{"formula": "Ba4BiTe2Br", "sg": "I4/mmm", "xc": "WC", "average volume per atom [Å3/atom]": 41.8}
{"formula": "rutile TiO₂", "xc": "LDA", "average volume per atom [Å3/atom]": 10.1, "lab value": "volume = 10.39 Å³/atom (diffraction)"}
{"formula": "Nb₂Mg₃S₈", "sg": "C2/m", "xc": "SevenNet-l3i5 (machine-learned potential)", "average volume per atom [Å3/atom]": 22.7}
{"formula": "Sn₄Si₉C", "sg": "Cm", "case": "[001] axis strained uniaxially by -1.6%", "xc": "r2SCAN", "average volume per atom [Å3/atom]": 21.5}
{"formula": "Sn₃ZnO₄", "sg": "P4mm", "xc": "rev-vdW-DF2", "average volume per atom [Å3/atom]": 17.6}
{"formula": "β-PbO", "sg": "Pbcm", "xc": "HSE06+D3", "average volume per atom [Å3/atom]": 20.1, "lab value": "volume = 19.08 Å³/atom (diffraction)"}
{"formula": "Al₃Pd₂U", "sg": "P6/mmm", "xc": "PBEsol", "remark": "not the ground state", "average volume per atom [Å3/atom]": 17.1}
{"formula": "K3ClBr2", "sg": "P-3m1", "xc": "r²SCAN-L", "average volume per atom [Å3/atom]": 33.6}